DFT results

## Nb4Ru (space group I4/m, no. 87)
PET-MAD-S 1.6 (machine-learned potential) results
formation energy from the elements: -0.15 eV atom⁻¹

## Cs2Cd2BrCl5 (space group Cm, no. 8)
r2SCAN+rVV10 results
formation energy from the elements: -1.79 eV atom⁻¹

## Al4Si4TeS3 (space group Pm, no. 6)
r2SCAN+rVV10 results
formation energy from the elements: -0.60 eV atom⁻¹

## Mg2Cd2Se2TeS (space group P1, no. 1)
r²SCAN results
formation energy from the elements: -1.05 eV atom⁻¹

## InNbCu4 (space group F-43m, no. 216)
GGA-PBEsol results
formation energy from the elements: 0.09 eV atom⁻¹

## CB4Cl6O (space group R3m, no. 160)
r2SCAN+D3(BJ)-ATM results
formation energy from the elements: -0.83 eV atom⁻¹

## HfPSe (space group Immm)
optPBE-vdW results
formation energy from the elements: -1.12 eV atom⁻¹

## Au2GeSe3 (space group Cc)
MACE-MPA-0 (machine-learned potential) results
formation energy from the elements: -0.12 eV atom⁻¹

## In2SiGeS6 (space group Cm, no. 8)
MACE-MPA-0+D3(BJ) (machine-learned potential) results
formation energy from the elements: -0.56 eV atom⁻¹

## Ti2TaSn (space group Fm-3m)
GGA-PBEsol results
formation energy from the elements: -0.25 eV atom⁻¹

## LaTaSbO (space group P4/nmm)
GGA-PBEsol results
formation energy from the elements: -1.70 eV atom⁻¹

## SrCu2Al3 (space group P6/mmm, no. 191)
AM05 results
formation energy from the elements: -0.26 eV atom⁻¹

## Nb2RuAl3 (space group R-3m, no. 166)
LAK results
formation energy from the elements: -0.58 eV atom⁻¹

## Ba5SSe4 (space group Immm, no. 71)
r²SCAN results
formation energy from the elements: -2.40 eV atom⁻¹

## Au3Ag2 (space group I4/mmm)
GGA-PBEsol results
formation energy from the elements: -0.05 eV atom⁻¹

## Ge4F4I3Br (space group Cm)
vdW-DF3-opt1 results
formation energy from the elements: -1.39 eV atom⁻¹

## Mg2LaNbO6 (space group I4/m)
vdW-DF results
remark: doubtful: it includes the strain energy of another functional's geometry
formation energy from the elements: -2.64 eV atom⁻¹

## Zr2GeSi2 (space group C2/c, no. 15)
revTPSS results
remark: doubtful: it includes the strain energy of another functional's geometry
formation energy from the elements: -0.75 eV atom⁻¹

## Fr4ZnAs2 (space group R-3m, no. 166)
PET-MAD-S 1.6 (machine-learned potential) results
formation energy from the elements: -0.50 eV atom⁻¹

## KLiZnTe2 (space group P3m1, no. 156)
GGA-PBEsol results
formation energy from the elements: -0.79 eV atom⁻¹

## Sc6Se3TeO2 (space group C2/m, no. 12)
SevenNet-l3i5 (machine-learned potential) results
formation energy from the elements: -1.83 eV atom⁻¹

## Au2ZnSnTe4 (space group I-42m)
r2SCAN+D3(BJ)-ATM results
formation energy from the elements: -0.17 eV atom⁻¹

## Mo2RhPt (space group P4/mmm, no. 123)
vdW-DF2 results
formation energy from the elements: -0.20 eV atom⁻¹

## B11 TiAg (space group P4/nmm, no. 129)
vdW-DF results
remark: doubtful: it includes the strain energy of another functional's geometry
formation energy from the elements: -0.03 eV atom⁻¹
measured: formation enthalpy = -3.199 kJ/mol (powder, direct synthesis calorimetry)